DFT results

| Formula | Space group | System | Functional | V/N [Å3/atom] | observed |
|---|---|---|---|---|---|
| Nb | Fddd, #70 | - | GFN1-xTB (tight binding) | 19.7 | Nb (Im-3m): volume = 17.98 Å³/atom (diffraction) |
| Cd4Zn3S5Te2 | R3m | -1% biaxial strain in the (0001) plane | PBEsol | 24.3 | - |
| AsB2P | P-4m2, #115 | at 8 gigapascals | HSE06 | 12.0 | - |
| CaInVF6 (calcium indium vanadium fluoride) | P312, #149 | uniaxially strained by -1.5% along [0001] | r2SCAN | 17.5 | - |
| V-Ru-Zn compound VRu2Zn | P4/mmm, #123 | uniaxially strained by -1.5% along [110] | HSE03 | 13.2 | - |
| Ta3Pd | Cmmm | - | vdW-DF-cx | 16.8 | - |
| Al6P5As | P3m1 | - | GFN1-xTB (tight binding) | 21.5 | - |
| Ba2ZrTiO6 | Fm-3m | - | TM | 13.8 | - |